Task: estimate the PBE+D3(BJ) result for Janus SnSSe (P3m1) (-1.2% biaxial strain in the (0001) plane).
Answer: lattice strain Δd/d_0 of the (0001) planes 1.150 %

Q: What does DFT (PBE) give for AlAuTe₂ (P3m1) (-3.6% biaxial strain in (0001), no Poisson relaxation)?
A: The electronic density of states near the Fermi level (within about 0.2 eV) is 0.283 states/eV per atom and the average band velocity magnitude at E_F is 3.616 10⁵ m/s.

Q: What does DFT-LDA give for WNbSe4 (P-6m2) (remark: doubtful: it includes the strain energy of another functional's geometry)?
A: The E_f is -0.74 eV atom⁻¹.

Task: estimate the HSE06@PBE result for GaAl3N4 (P-4m2) (at 15 GPa).
Answer: calculated energy band gap 4.56 eV
Experiment gives Al0.75Ga0.25N (alloy, wurtzite, P63mc) a band gap of 5.25 eV (film, 300 K, deep-UV photoluminescence).

Task: estimate the HSE06@PBE result for Ga₄P₃As (Cm) (-1.5% uniaxial strain parallel to [010]).
Answer: calculated energy band gap 1.91 eV
As measured, GaP0.75As0.25 (alloy, F-43m) has a band gap of 2.12 eV (300 K, indirect, single-crystal epitaxial film, optical measurement).

Q: What does HSE06@PBE give for CdI2-type SnSe₂ (+1.5% uniaxial strain parallel to [11̄00])?
A: The calculated smallest direct gap is 1.292 eV.
In experiments on unstrained SnSe2 (CdI2 type, P-3m1), the smallest direct gap is 1.62 eV (single crystal, 300 K, forbidden direct transitions, optical absorption edge).

Q: What does rVV10 give for TaNb (Pm3̄m)?
A: The V/N is 18.6 Å^3/atom.

Q: What does DFT-LDA give for GaGe₂BiSe₅ (P3m1) (remark: doubtful: it includes the strain energy of another functional's geometry)?
A: The E_f is -0.27 eV atom⁻¹.